Within PET-OMat-S (machine-learned potential), monoclinic intermetallic La₂InGa₁₁ in Cm, no. 8 (remark: doubtful: the cell and its end members may not have kept one structure) is found to have an excess enthalpy over a mechanical mixture of P4/nbm LaIn₆ and P4/nbm LaGa₆ of 4.399 meV/atom.
Within GGA-PBE, a (101̄1)-oriented surface of hexagonal nickel molybdenum silicide (Ni₆MoSi₆) in P6/mmm, no. 191 (3.7 Å thick film) is found to have a mean nearest-neighbor separation of 2.249 Å, an extent of the slab's atomic coordinates along the surface normal of 4.244 Å and a shortest nearest-neighbor distance of 2.179 Å.
In experiments on LiTaO3 (rhombohedral, R3c), the formation enthalpy is -1416 kJ/mol, or -2.935 eV/atom (powder, 298 K, oxide melt solution calorimetry with thermochemical cycle). Within GGA-PBEsol, ilmenite-type lithium metatantalate is found to have a formation energy from the elements of -2.7 eV per atom.
The (001) surface of Cr in Im-3m (8.5 Å film) was studied in GGA-PBEsol (remark: doubtful), where its mean nearest-neighbor separation equals 2.355 Å, its extent of the slab's atomic coordinates along the surface normal equals 6.767 Å and its shortest nearest-neighbor distance equals 2.337 Å.
Within SevenNet-l3i5+D3(BJ) (machine-learned potential), a neutral missing zinc atom in defect chalcopyrite zinc aluminum selenide (35-atom cell, chemical potentials of the pure elements) is found to have a ΔEf of 2.6 eV.
A (110)-oriented surface of tetragonal barium strontium bismuth chloride (BaSrBiCl) in P4/mmm, no. 123 (13.2 Å thick film) was studied in r²SCAN, where its ionization potential (IP) equals 3.3 eV.
Within PBE+D3(BJ), trigonal WTaSSe₃ in P3m1, no. 156 (remark: doubtful) is found to have an electronic DOS in a window of about ±0.4 eV centered on the Fermi energy of 0.351 states/eV per atom.
Within r²SCAN+D3(BJ), fluorite-type CuAl₂ (111) (16.5 Å thick film) is found to have an electronic DOS in a window of about ±0.2 eV centered on the Fermi energy of 0.405 states/eV per atom.